Computed values

## rutile MgF2 [P42/mnm]
r2SCAN results
calculated electronic band gap: 8.07 eV
observed: band gap 12.4 eV (reflectance)